{"compound": "rhombohedral Bi2CdFeO6", "space_group": "R3, no. 146", "method": "r²SCAN", "average volume per atom [A^3/atom]": 13.7}
{"compound": "orthorhombic H7Na2Rh", "space_group": "Cmcm, no. 63", "method": "r²SCAN", "average volume per atom [A^3/atom]": 9.8}
{"compound": "tetragonal B2GaLi3O6", "space_group": "I-42d, no. 122", "observed": "B2GaLi3O6 (P-1): volume = 9.46 Å³/atom (diffraction)", "method": "r²SCAN", "average volume per atom [A^3/atom]": 8.3}
{"compound": "tetragonal Bi2Hf4Si", "space_group": "I4/mcm, no. 140", "method": "r²SCAN", "average volume per atom [A^3/atom]": 22.4}
{"compound": "monoclinic As3CsF10", "space_group": "P21, no. 4", "method": "r²SCAN", "average volume per atom [A^3/atom]": 19.2}
{"compound": "Co4Mn5S8Cl2", "space_group": "Pmm2", "method": "r²SCAN+rVV10", "average volume per atom [A^3/atom]": 20.3}
{"compound": "CdGa2S4", "space_group": "P-3m1", "observed": "CdGa2S4 (I-4): volume = 22.37 Å³/atom (diffraction)", "method": "r²SCAN", "average volume per atom [A^3/atom]": 22.2}
{"compound": "monoclinic AuI2Tl", "space_group": "C2/m, no. 12", "method": "HSE", "average volume per atom [A^3/atom]": 45.5}
{"compound": "MgZn3Te4", "space_group": "P-4m2", "method": "r²SCAN", "average volume per atom [A^3/atom]": 29.8}
{"compound": "α-KNO3", "space_group": "Pnma", "observed": "volume = 15.96 Å³/atom (298 K, diffraction)", "method": "r²SCAN", "average volume per atom [A^3/atom]": 15.5}
{"compound": "YRh3", "space_group": "R-3m", "method": "GGA-PBE", "average volume per atom [A^3/atom]": 17.5}
{"compound": "rhombohedral CoH6Sc", "space_group": "R-3m, no. 166", "method": "r²SCAN", "average volume per atom [A^3/atom]": 6.7}
{"compound": "monoclinic CoLa4LiO8", "space_group": "C2/m, no. 12", "method": "HSE", "average volume per atom [A^3/atom]": 12.8}
{"compound": "hexagonal BrK3MnO3", "space_group": "P63/m, no. 176", "method": "r²SCAN", "average volume per atom [A^3/atom]": 21.6}
{"compound": "orthorhombic NaNb2O4", "space_group": "Pmm2, no. 25", "method": "r²SCAN", "average volume per atom [A^3/atom]": 12.7}
{"compound": "triclinic CoCsTe2", "space_group": "P-1, no. 2", "method": "r²SCAN+rVV10", "average volume per atom [A^3/atom]": 35.7}
{"compound": "RbCr4O8", "space_group": "I4/m", "observed": "RbCr4O8 (C2/m): volume = 11.02 Å³/atom (diffraction)", "method": "r²SCAN+U", "average volume per atom [A^3/atom]": 11.0}
{"compound": "Hf3As6O19F4", "space_group": "P1", "method": "r²SCAN+rVV10", "average volume per atom [A^3/atom]": 15.4}
{"compound": "Sb6O11", "space_group": "P1", "method": "r²SCAN+D3", "average volume per atom [A^3/atom]": 13.9}
{"compound": "AgUF6", "space_group": "P42/mcm", "method": "HSE", "average volume per atom [A^3/atom]": 15.8}
{"compound": "orthorhombic Br2Co2SeTe", "space_group": "Pmm2, no. 25", "method": "r²SCAN+rVV10", "average volume per atom [A^3/atom]": 22.0}
{"compound": "monoclinic Co5Li2O8", "space_group": "C2/m, no. 12", "method": "r²SCAN+U", "average volume per atom [A^3/atom]": 8.9}
{"compound": "L12 AuPd3", "method": "r²SCAN+rVV10", "average volume per atom [A^3/atom]": 15.3}
{"compound": "Hg2PtI6", "space_group": "P-1", "method": "vdW-DF3-opt2", "average volume per atom [A^3/atom]": 34.0}
{"compound": "LiCuMn2O6", "space_group": "R3", "method": "r²SCAN", "average volume per atom [A^3/atom]": 9.1}
{"compound": "Tl4HgTe3", "space_group": "Iba2", "method": "r²SCAN+rVV10", "average volume per atom [A^3/atom]": 32.5}
{"compound": "monoclinic sodium aurate", "space_group": "C2/m, no. 12", "method": "r²SCAN", "average volume per atom [A^3/atom]": 13.3}
{"compound": "ullmannite-type BiIrS", "method": "r²SCAN+D3", "average volume per atom [A^3/atom]": 19.4}
{"compound": "tetragonal Cl4CoSr", "space_group": "I41/a, no. 88", "method": "r²SCAN+U+rVV10", "average volume per atom [A^3/atom]": 25.0}
{"compound": "cubic BiLiS2", "space_group": "Fd-3m, no. 227", "method": "GGA-PBE", "average volume per atom [A^3/atom]": 21.9}
{"compound": "tetragonal BaCu8P4", "space_group": "I4/m, no. 87", "observed": "volume = 15.49 Å³/atom (diffraction)", "method": "r²SCAN", "average volume per atom [A^3/atom]": 15.2}
{"compound": "LiPdS", "space_group": "P4/nmm", "method": "r²SCAN", "average volume per atom [A^3/atom]": 15.8}